[DFT (PBEsol)] Nd2O2Se (space group P-3m1), -1% biaxial strain in the (0001) plane: net magnetic moment μ = 1.2 μB per atom
[DFT (PBE)] Cd2HfGeO6 (space group R3): volume per atom = 13 Å^3/atom
[HSE06 hybrid DFT] ordered In0.8Ga0.2P0.8As0.2 (space group Imm2): theoretical band gap Eg = 1.1 eV
[DFT (PBEsol)] titanium tungsten aluminum carbide (TiW3Al2C2) (space group P-6m2): volume per atom = 13 Å^3/atom
[DFT (PBEsol)] fcc Ir (space group Fm-3m): electronic DOS in a window of about ±0.2 eV centered on the Fermi energy = 0.892 states/eV per atom, average vF = 8.093 10⁵ m/s, polycrystalline shear modulus in the Voigt-Reuss-Hill approximation = 242.2 GPa, Young's modulus (Voigt–Reuss–Hill average) = 601.4 GPa, elastic constant C11 = 646.1 GPa, elastic constant C12 = 258.6 GPa; vs measured: shear modulus 214 GPa, Young's modulus 530 GPa (fcc, approximate), C11 580 GPa (single crystal, 300 K), C12 242 GPa (single crystal, 300 K)
[DFT-LDA] α-Ga2O3 (space group R-3c): theoretical lowest direct band-gap energy E_dir = 2.921 eV; vs measured: smallest direct gap 5.32 eV (corundum)
[SCAN] barium zirconium tin oxide (Ba2ZrSnO6) (space group Fm-3m), at 6 GPa: theoretical band gap Eg = 5.1 eV; vs measured: BaZr0.5Sn0.5O3 (alloy, Pm-3m) at ambient pressure: band gap 4.2 eV (UV-vis diffuse reflectance at room temperature)
[PET-OMAD-S (machine-learned potential)] ZrSiC2 (space group P3m1): ΔEf = 0.0 eV/atom
[r2SCAN meta-GGA] ordered Hg0.25Zn0.75S0.75Se0.25 (space group P3m1): volume per atom = 22 Å^3/atom
[DFT-LDA] Ni2SiO4 (space group Fd-3m): theoretical band gap Eg = 0.6 eV
[DFT (PBE)] SnSi6C7 (space group R3m), +1.5% uniaxial strain along [11-20]: conduction-band effective mass = 0.40 m0
[DFT (PBEsol)] wurtzite MgTe (space group P6_3mc): unit cell dimension a = 4.561 angstrom, lattice parameter c = 7.412 angstrom, mass density = 3.778 g/cm³, mean nearest-neighbour distance = 2.787 angstrom; vs measured: a = 4.54, c = 7.39 Å (wurtzite, 298 K), density 3.85 g/cm³ (wurtzite)
[DFT (PBE)] TaO2F (space group P42/mmc), +1.5% biaxial strain in the (001) plane: strain perpendicular to the (001) plane = -0.161 %
[optB88-vdW] Li2GeMoO6 (space group R-3), at 8 GPa (remark: doubtful): conduction-band effective mass = 1.55 m0
[DFT (PBEsol)] Ti3C2Ge (space group P63/mmc), -1.5% biaxial strain in the (0001) plane: minimum optical phonon frequency ω_min at the Γ point (imaginary modes negative) = 86.95 cm⁻¹
[TPSS] Si4GeCSn2 (space group Cm): electronic DOS in a window of about ±0.2 eV centered on the Fermi energy = 0.116 states/eV per atom
[PET-OMAD-S+D3(BJ) (machine-learned potential)] In2PAs (space group P-4m2): elastic constant C44 = 37.81 GPa, polycrystalline Poisson's ratio ν (Hill average) = 0.311, Vickers hardness (empirical model) = 4.199 GPa, longitudinal wave speed cL in a polycrystal = 4.346 km/s, transverse wave speed cT in a polycrystalline solid = 2.278 km/s, elastic Debye temperature θD = 256.1 K
[PET-OMat-S (machine-learned potential)] Mn2PdNi5 intermetallic (space group Pmmm): ΔEf = -0.1 eV/atom
[DFT-LDA] anhydrite II (CaSO4) (remark: doubtful): direction-averaged hole mass mh (harmonic mean) = 3.540 m0
[PW91] ruthenium palladium nickel germanide (RuPd2NiGe2) (space group P-4m2): electronic DOS in a window of about ±0.2 eV centered on the Fermi energy = 0.755 states/eV per atom
[PBEsol0] hafnium titanium oxide (HfTi2O6) (space group C222), at 4 GPa: theoretical band gap Eg = 6.3 eV
[HSE06@PBE] ordered Rb3OCl0.5I0.5 (space group P4/mmm): theoretical lowest direct band-gap energy E_dir = 1.889 eV
[Tersoff (force field)] ordered Si0.5Ge0.5 (space group Pmm2), +3% biaxial strain in the (001) plane, other dimensions held (remark: without LO-TO splitting): maximum zone-center phonon frequency (no LO-TO splitting) = 464 cm⁻¹; vs measured: Si0.5Ge0.5 (diamond-type random alloy, Fd-3m): highest zone-centre phonon 490 cm⁻¹ (film, 300 K, Raman scattering)
[B3PW91] WMoSe2Te2 (space group P-6m2), +1.5% biaxial strain in the (0001) plane (remark: doubtful: the step to a band edge, which was taken from another method's bands, may not hold here): theoretical band gap Eg = 1.0 eV